Simulation summary

## A-La₂O₃, under 3 GPa pressure
PET-OMat-S+D3(BJ) (machine-learned potential) results
volume per atom: 15.8 Å³ per atom
measured: La2O3 (Ia-3) at ambient pressure: volume 18.62 Å³/atom (diffraction)

## CsPbI2Br (Pmmm), started as P21/m
LDA results
volume per atom: 41.4 Å³ per atom
measured: CsPbI2Br (P21/m): volume 48.16 Å³/atom (295 K, diffraction)

## MoWS₃Se, free-standing 2D crystal
PBEsol results
remark: doubtful
E_vac − E_CBM: 4.06 eV

## Ti₂PbSrO₆ (Imm2, #44), +3% [001] uniaxial strain
PBE results
highest zone-center phonon frequency of the computed cell: 786.8 1/cm
strain energy E_s: 3.488 meV/atom
applied uniaxial stress (σ > 0 for tension): 2.825 GPa